{"compound": "sodium bismuth disulfide (NaBiS₂)", "space_group": "R-3m", "system": "(11-20)-oriented surface, 6.0 Å slab", "method": "LDA", "calculated band gap [eV]": 0.32, "observed": "NaBiS2 (alloy, Fm-3m): band gap = 1.4 eV (nanostructure, optical absorption)"}
{"compound": "W2Mo", "space_group": "P-3m1", "method": "PBEsol", "density of states within about 0.2 eV of the Fermi level [states/eV per atom]": 0.497, "mean Fermi velocity [10⁵ m/s]": 7.952}
{"compound": "NbNiAl2", "space_group": "I-4m2", "system": "Ta substituting for Nb, 20% Ta", "method": "PBEsol", "lattice constant a [Å]": 3.773, "lattice constant c [Å]": 8.099, "mean distance from the doped site to its 12 nearest neighbours [Å]": 2.720, "change in volume per atom [%]": 0.010}
{"compound": "tetragonal germanium oxide", "system": "(110)-oriented surface, 15.7 Å slab", "method": "HSE06@PBE", "ionization energy [eV]": 9.17}
{"compound": "NaMoO2", "space_group": "R-3m", "system": "(11-20) surface, 4.2 Å film", "method": "r2SCAN", "remark": "doubtful: it includes the strain energy of another functional's geometry", "surface energy [J/m²]": 1.43}
{"compound": "Nb2W3", "space_group": "Fmmm", "system": "(010) surface, 6.8 Å film", "method": "MACE-MPA-0 (machine-learned potential)", "surface energy [J/m²]": 2.80}
{"compound": "Y₂SSe₂", "space_group": "P-6m2", "system": "neutral vacant Y site (6-fold site), biaxially strained by -1% in the (0001) plane (ordered-cell indices), supercell of 35 atoms", "method": "PBEsol", "remark": "doubtful", "net spin moment of the cell [μB]": 0.998}
{"compound": "SbTiO₃", "space_group": "R3m", "system": "(11-20)-oriented surface, 8.5 Å slab", "method": "r2SCAN", "remark": "doubtful", "work function [eV]": 3.09}
{"compound": "β-gallium monosulfide", "space_group": "P6₃/mmc", "system": "2D form, 2L", "method": "vdW-DF2", "electron effective mass [electron masses]": 0.18}
{"compound": "Al₄NiCo₂Ir", "space_group": "Pmmm", "system": "Cu substituting for Co (site 1 of 2), doped with 25% copper", "method": "PBE", "density of states within about 0.4 eV of the Fermi level [states/eV per atom]": 0.455, "net spin moment of the cell [μB]": 0.004, "largest spin moment on one atom [μB]": 0.002}
{"compound": "Mo₃KS₃", "space_group": "P6₃/m", "system": "Nb substituting for Mo, 1 of 12 replaced", "method": "PBEsol", "substitution energy [eV]": -0.45}
{"compound": "CaCdGeP2", "space_group": "P63mc", "system": "Au substituting for Cd, 1 in 6", "method": "PBEsol", "substitution energy [eV]": 0.31}
{"compound": "L10 PtFe", "space_group": "P4/mmm", "system": "(110) surface, 7.6 Å film", "method": "PBE", "magnetic moment [μB per atom]": 1.67}
{"compound": "ordered In₀.₅Al₀.₅N", "space_group": "I-42d", "system": "Pb substituting for In, 1 of 8 replaced", "method": "r2SCAN", "substitution energy [eV]": 2.48}
{"compound": "α-tungstic oxide", "space_group": "P4/ncc", "system": "(100)-oriented surface, 10.5 Å slab", "method": "PBEsol", "electron affinity [eV]": 7.18, "observed": "WO3 (P21/c): electron affinity = 6.4 eV"}
{"compound": "ordered Si₀.₅Ge₀.₅", "space_group": "P3m1", "system": "S substituting for Ge, 1 of 18 replaced", "method": "r2SCAN", "lattice constant a [Å]": 3.919, "lattice constant c [Å]": 6.395, "mean distance from the doped site to its 4 nearest neighbours [Å]": 2.441, "change in volume per atom [%]": -0.163}
{"compound": "Ti₄Zr₄N₅", "space_group": "P-4m2", "method": "PBEsol", "density of states within about 0.4 eV of the Fermi level [states/eV per atom]": 0.580}
{"compound": "scandium orthoaluminate (ScAlO₃)", "space_group": "R3c", "method": "HSE06", "calculated band gap [eV]": 6.66}
{"compound": "TaTiCN", "space_group": "R3m", "system": "(11-20)-oriented surface, 9.2 Å slab", "method": "PBEsol", "work function [eV]": 3.68}
{"compound": "AlY₃N₄", "space_group": "R-3m", "system": "O substituting for N (next to 6 Y), 1 of 16 replaced", "method": "r2SCAN", "calculated widest gap near the Fermi level [eV]": 0.790, "calculated gap between filled and empty levels [eV]": 0.000}
{"compound": "beta-tritin tetranitride", "system": "(0001)-oriented surface, 6.9 Å slab", "method": "PBE", "calculated smallest direct gap [eV]": 0.278, "observed": "bulk Sn3N4 (Fd-3m): band gap = 1.6 eV (powder, soft X-ray absorption and emission spectroscopy)"}
{"compound": "AlHf₃C", "space_group": "Cmcm", "method": "PET-OMAD-S (machine-learned potential)", "volume [Å³ per atom]": 17.0}
{"compound": "lithium bromide (LiBr)", "space_group": "I4/mmm", "system": "Se substituting for Br, biaxial ε_∥ = +2% on (001), doping level 1/16", "method": "PBE", "lattice constant a [Å]": 3.973, "lattice constant c [Å]": 5.468, "mean distance from the doped site to its 6 nearest neighbours [Å]": 2.759, "change in volume per atom [%]": 0.720}
{"compound": "Sn₆C₅Ge", "space_group": "P3m1", "method": "rSCAN", "density of states within about 0.4 eV of the Fermi level [states/eV per atom]": 0.115}